DFT results

crystal  symmetry  system  method  result  experimental value
Na2Au2SnPbO4  C2, monoclinic  -  DFT-PBEsol  calculated bandgap 0.3 eV  -
anti-Ruddlesden-Popper Na4OI2  -  -  DFT-PBEsol  unit-cell parameter a 4.634 Å; c-axis length 15.88 Å; density 3.524 g/cm3; average nearest-neighbor distance 2.560 Å  a = 4.655, c = 15.94 Å (diffraction)
W2NiPt  Pmmm, orthorhombic  -  r2SCAN+rVV10  formation energy from the elements 0.0 eV/atom  -
Ba2CdTeO6  R-3, rhombohedral  +3.6% biaxial strain in (0001), no Poisson relaxation  DFT-HSE06  calculated direct band gap 2.446 eV  unstrained Ba2CdTeO6 (I4/m): band gap 3.3 eV (powder, diffuse reflectance)
ordered ZnS0.5Se0.25Te0.25  I-4, tetragonal  -  rSCAN  formation energy from the elements -0.8 eV/atom  -
InSnSb  P3m1  -  HSEsol  elastic Debye temperature θ_D 212.4 K  -
In2Ga3Al2As7  R3m, rhombohedral  -  DFT-r2SCAN  lowest zone-center optical phonon frequency (negative if imaginary) 31.72 1/cm; mean phonon thermal conductivity κ_ph at a temperature of 300 K 16.91 W/(m·K); lattice thermal conductivity perpendicular to the c axis at 300 K 20.22 W/(m·K); lattice thermal conductivity κ_L along c at 300 K 10.28 W/(m·K); mean κ_lat of the monoisotopic crystal at T = 300 K 17.07 W/(m·K)  -
ordered Mg0.5Zn0.5PbBr4  C2/m, monoclinic  -  r2SCAN+D3(BJ)  unit-cell parameter a 12.55 Å; unit-cell edge length b 7.984 Å; c-axis length 9.441 Å; density 5.171 g/cm3; average nearest-neighbor distance 2.725 Å; conventional unit-cell parameter β 129.1 °  -